At the DFT (LDA) level, RbKZnSn [P21/m] (+2.4% biaxial strain in the (001) plane) (remark: doubtful: the k-points may have missed a band edge, or a crossing of bands) shows a calculated VBM–CBM gap of 0.35 eV.
According to hybrid DFT (HSE06), Rb2LiAgThO4 [Cm] has a calculated VBM–CBM gap of 3.66 eV.
According to TASK, MgPbCdSnTe₄ [P2/m, monoclinic] has a calculated VBM–CBM gap of 0.00 eV.
According to hybrid DFT (HSE06), La₂RuC [Immm, orthorhombic] has a calculated VBM–CBM gap of 0.00 eV.
According to HSEsol, CdZn₇Se₂Te₆ [Pmm2, orthorhombic] (-0.8% (010) biaxial strain) has a calculated VBM–CBM gap of 1.77 eV.
According to hybrid DFT (HSE06), LiBeP [P6₃/mmc, hexagonal] has a calculated VBM–CBM gap of 0.00 eV.
At the HSE06+D3(BJ) level, ZrTe [P4/nmm, tetragonal] (-2.4% (001) biaxial strain) shows a calculated VBM–CBM gap of 0.00 eV.
At the r²SCAN+D3(BJ)-ATM level, Ag₃NbS₂TeSe [Cm, monoclinic] shows a calculated VBM–CBM gap of 1.50 eV.
At the r²SCAN0 level, Rb₂K₂BeAsP [R3m, rhombohedral] shows a calculated VBM–CBM gap of 2.34 eV.
At the HSEsol level, V₂MoAl [P4₂/mmc, tetragonal] shows a calculated VBM–CBM gap of 0.00 eV.
According to hybrid DFT (HSE06), LaScSe₂ [R-3m, rhombohedral] (constrained to the YScSe₂ lattice) has a calculated VBM–CBM gap of 0.00 eV.
According to LDA+U, ilmenite-type ZnGeO₃ (+1.2% (0001) biaxial strain) has a calculated VBM–CBM gap of 2.42 eV.
At the HSEsol level, WMoPt₂ [Pmm2, orthorhombic] shows a calculated VBM–CBM gap of 0.00 eV.
At the hybrid DFT (HSE06) level, IrRh [P4/mmm, tetragonal] shows a calculated VBM–CBM gap of 0.00 eV.
At the DFT-PBEsol level, Ni₂CuGa [I-4m2, tetragonal] (constrained to the Ni₂CuAl lattice) shows a calculated VBM–CBM gap of 0.00 eV.
At the WC level, YAl₂ [P6/mmm, hexagonal] shows a calculated VBM–CBM gap of 0.00 eV. As measured, YAl2 (Fd-3m) has a band gap of 0 eV (a metal, no gap).
According to hybrid DFT (HSE06), Sr2Ru4Ge2AsP [Amm2] has a calculated VBM–CBM gap of 0.00 eV.
According to revTPSS, InGa₃P₂As₂ [P3m1, trigonal] has a calculated VBM–CBM gap of 0.29 eV.
At the DFT (r2SCAN) level, Be2Zn2TeS3 [Cm] shows a calculated VBM–CBM gap of 2.50 eV.
According to hybrid DFT (HSE06), VW3 [Immm] (on the lattice of TaW3) has a calculated VBM–CBM gap of 0.00 eV.
According to hybrid DFT (HSE06), WAlO₄ [Cmmm, orthorhombic] (+1.2% (010) biaxial strain) has a calculated VBM–CBM gap of 0.00 eV.
According to evGW0@r²SCAN, Na₃HF₂ [Immm, orthorhombic] (+1.6% [001] uniaxial strain, lateral dimensions fixed) has a calculated VBM–CBM gap of 8.61 eV.
At the hybrid DFT (HSE06) level, Zn₃Al₂O₆ [R3m, rhombohedral] (constrained to the Zn₃Ga₂O₆ lattice) shows a calculated VBM–CBM gap of 3.39 eV.
At the hybrid DFT (HSE06) level, Ba₃SrZn₂P₂Sb₂ [Pm, monoclinic] (constrained to the Ba₃SrZn₂As₂Sb₂ lattice) shows a calculated VBM–CBM gap of 1.11 eV.
According to PBEsol+D3(BJ), BaMgZn₂Ga₂ [P-3m1, trigonal] has a calculated VBM–CBM gap of 0.00 eV.
According to LAK, Na2SbInTe4 [P2/m] (remark: doubtful: the gap is so narrow that the bands may be crossed or inverted) has a calculated VBM–CBM gap of 0.07 eV.
At the PBE0 level, zinc-blende CdSe (+1.5% (111) biaxial strain) shows a calculated VBM–CBM gap of 1.76 eV. Measurements on unstrained CdSe (zincblende, F-43m) find a band gap of 1.7 eV (300 K).
At the r²SCAN+rVV10 level, AgSnSb [F-43m] (+2.25% uniaxial strain along [001]) shows a calculated VBM–CBM gap of 0.00 eV.
According to DFT-PBEsol, ZnGaSbTe [R3m, rhombohedral] has a calculated VBM–CBM gap of 0.48 eV.
At the DFT-PBEsol level, YCu3Sb2 [P-3m1] shows a calculated VBM–CBM gap of 0.00 eV.
At the RS-DDH level, Tl₃In₂Cl₂Br₃ [Cm, monoclinic] (-2.4% (001) biaxial strain) shows a calculated VBM–CBM gap of 2.89 eV.
According to hybrid DFT (HSE06), AlSnTe₃ [P-31m, trigonal] has a calculated VBM–CBM gap of 1.05 eV.